W4S4Se3Te (space group Pm) by HSE => calculated largest energy gap near the Fermi level 1.453 eV, calculated gap between the highest occupied and lowest unoccupied levels 1.453 eV
AuMg3, (0001) slab, thickness ≈ 13 Å by GGA-PBEsol => calculated electronic band gap 0.0 eV
ordered Hf0.5Zr0.5O2(100) surface (space group Pmmn), t_film = 3.6 Å by PBE0@PBE => calculated direct gap E_g,dir 6.305 eV
SrCsICl2 (space group P4mm) by PET-OMat-S+D3(BJ) (machine-learned potential) => maximum phonon frequency at Γ (simulation cell) 227.7 cm-1
Pd, (10-10) slab, ca. 14 Å thick, outermost palladium exchanged for ruthenium by r²SCAN => calculated electronic band gap 0.0 eV
CuPt-ordered GaP0.5As0.5 by r²SCAN+rVV10 => mean atomic volume 21 Å3/atom
Li (space group Im-3m) by GGA-PBE => mean atomic volume 20 Å3/atom [measured: volume 21.61 Å³/atom (293 K, diffraction)]
MgCu2 (space group Fd-3m) by vdW-DF2 => density of states within about 0.4 eV of the Fermi energy 0.360 states/eV per atom
NbTaO5(010) surface (space group Cm), t_film = 7.7 Å by GGA-PBEsol => electron affinity 4.1 eV
Al2Ga2InSb2As3 (space group Cm) by r²SCAN (remark: doubtful: it includes the strain energy of another functional's geometry) => E_mix (ref. InGa2Al2Sb5 and InGa2Al2As5, both Cm) 16.85 meV/atom
Ca2SrBaF8 (space group P2/m) by GGA-PBE (remark: doubtful) => hole effective mass (harmonic mean over directions) 3.528 m0
Hf4C3N (space group Pm-3m), phosphorus-on-carbon substitution, 1 out of 12 by r²SCAN => lattice parameter along the a axis 4.645 Å, average nearest-neighbor distance at the 6-coordinate dopant site 2.442 Å, lattice volume change on a per-atom basis 2.715 %
In3P2As (space group I-4m2), (100) surface, 8.5 Å film by PBE+D3(BJ) => E_vac − E_VBM 5.1 eV
wurtzite InN(11-20) surface (space group P63mc), t_film = 5.4 Å by GGA-PBE => γ_surf 1.3 J m-2
PtTiSe4 (space group P-3m1), antimony-on-titanium substitution, 1 out of 4 by r²SCAN+rVV10 (remark: doubtful: it includes the strain energy of another functional's geometry) => substitutional energy 3.3 eV
wurtzite MgTe, neutral copper at an interstitial site, in-plane strain: -0.75% biaxial, plane: (0001), cell size: 36 atoms, μ_Mg at the Mg-rich limit by MACE-MPA-0 (machine-learned potential) => energy of formation 1.6 eV
GaAl2NAs2 (space group Imm2), (100) surface, 7.6 Å film by DFT-LDA (remark: doubtful: it includes the strain energy of another functional's geometry) => γ_surf 0.8 J m-2
Hf2TiS6 (space group C2/m), sheet, 1 layer by r²SCAN+D3(BJ) => hole effective mass (harmonic mean over directions) 0.239 m0
PdAg3Co4 (space group R-3m) by WC => density of states within about 0.4 eV of the Fermi energy 1.175 states/eV per atom, spin polarization near the Fermi level -75.23 %, max. atomic spin moment m_s 1.794 μ_B
ordered HgS0.5Te0.5 (space group P3m1), silver-on-mercury substitution (next to 1 S and 3 Te), 1 out of 18 by GGA-PBEsol => calculated gap between the highest occupied and lowest unoccupied levels 0.000 eV
PtTe (space group R-3m), (11-20) surface, 7.9 Å film by WC => density of states within about 0.2 eV of the Fermi energy 0.483 states/eV per atom
CsLiCrO4 (space group F-43m), (110) surface, 14.5 Å film by PBE0 (remark: doubtful) => E_vac − E_VBM 7.8 eV
Ti3Mg2O8 (space group P63mc), neutral magnesium vacancy (6-fold site), 26-site supercell, all Δμ = 0 relative to the elemental phases by GGA-PBE (remark: doubtful: it includes the strain energy of another functional's geometry) => energy of formation 9.3 eV
ordered Ga0.2Al0.8As (space group Cm), neutral interstitial aluminum, 30-atom supercell by HSE (remark: doubtful) => total spin moment per cell 0.500 μ_B, max. atomic spin moment m_s 0.018 μ_B